formula & symmetry & case & method & volume [Å³ per atom] & observed \\
\hline
AlCl3 & P321 & - & PBE & 22 & AlCl3 (C2/m): volume 22.09 Å³/atom (diffraction) \\
Ni2InSb & Fm-3m & at 8 GPa & SCAN & 15 & - \\
tetragonal hafnium(IV) oxide & - & +3% biaxial strain in the (110) plane & PBE & 12 & unstrained HfO2 (P21/c): volume 11.53 Å³/atom (diffraction) \\
iron cobalt silicide (FeCoSi₄) & R-3m, no. 166 & - & optB88-vdW & 13 & - \\